{"formula": "YCuOS", "sg": "No. 25", "case": "(001) biaxial strain, ε = +1.6%", "xc": "GGA-PBEsol", "remark": "without LO-TO splitting", "highest optical phonon frequency at Γ [cm^-1]": 442}
{"formula": "ScP (scandium phosphide)", "sg": "No. 225", "case": "same cell size and shape as ScAs", "xc": "GGA-PBE", "remark": "without LO-TO splitting", "highest optical phonon frequency at Γ [cm^-1]": 240}
{"formula": "CoO (cobalt(II) oxide)", "sg": "No. 131", "xc": "PET-OMat-S (machine-learned potential)", "remark": "doubtful: it relaxed to a cell whose proportions differ from the given one's by over 8%; without LO-TO splitting", "highest optical phonon frequency at Γ [cm^-1]": 545, "experiment": "CoO (Fm-3m): highest zone-centre phonon = 336 cm⁻¹ (at room temperature, by infrared reflectivity, on a single crystal)"}
{"formula": "NiCl2 (nickel chloride)", "case": "free-standing 2D crystal", "xc": "GGA-PBEsol", "remark": "without LO-TO splitting", "highest optical phonon frequency at Γ [cm^-1]": 268}
{"formula": "TiNiAl2", "sg": "No. 139", "case": "uniaxial strain ε = +1.5% along [001]", "xc": "MACE-MPA-0 (machine-learned potential)", "remark": "without LO-TO splitting", "highest optical phonon frequency at Γ [cm^-1]": 333}
{"formula": "Sr3HfZr2O9", "sg": "No. 123", "xc": "SevenNet-l3i5 (machine-learned potential)", "remark": "without LO-TO splitting", "highest optical phonon frequency at Γ [cm^-1]": 749}
{"formula": "HfRuWN3", "sg": "I4mm", "xc": "PET-OMat-S (machine-learned potential)", "remark": "without LO-TO splitting", "highest optical phonon frequency at Γ [cm^-1]": 747}
{"formula": "Sr2CP2Cl2", "sg": "No. 12", "case": "(001) biaxial strain, ε = -3%", "xc": "GGA-PBE", "remark": "without LO-TO splitting", "highest optical phonon frequency at Γ [cm^-1]": 1288}
{"formula": "Ti2NbMoS8", "sg": "C2/m", "xc": "GFN1-xTB (tight binding)", "remark": "without LO-TO splitting", "highest optical phonon frequency at Γ [cm^-1]": 338}
{"formula": "CrNbS4", "sg": "P-6m2", "xc": "rVV10", "remark": "doubtful; without LO-TO splitting", "highest optical phonon frequency at Γ [cm^-1]": 438}
{"formula": "zinc-blende SiSn", "case": "[111] axis strained by +2%, remaining dimensions unchanged", "xc": "GGA-PBE", "remark": "without LO-TO splitting", "highest optical phonon frequency at Γ [cm^-1]": 329}
{"formula": "CdZnSeTe", "sg": "No. 25", "case": "(100) biaxial strain, ε = -2.4%", "xc": "r²SCAN", "remark": "without LO-TO splitting", "highest optical phonon frequency at Γ [cm^-1]": 193}
{"formula": "In4PAs3", "sg": "No. 215", "xc": "PET-OMat-S (machine-learned potential)", "remark": "without LO-TO splitting", "highest optical phonon frequency at Γ [cm^-1]": 278}
{"formula": "GaAlO3", "sg": "No. 155", "case": "same cell size and shape as InAlO3", "xc": "LDA", "remark": "without LO-TO splitting", "highest optical phonon frequency at Γ [cm^-1]": 574}
{"formula": "SnSiO4", "sg": "No. 65", "case": "P = 8 GPa", "xc": "GGA-PBE", "remark": "without LO-TO splitting", "highest optical phonon frequency at Γ [cm^-1]": 845}
{"formula": "HgZnSe2", "sg": "P63mc", "xc": "GGA-PBEsol", "remark": "without LO-TO splitting", "highest optical phonon frequency at Γ [cm^-1]": 225}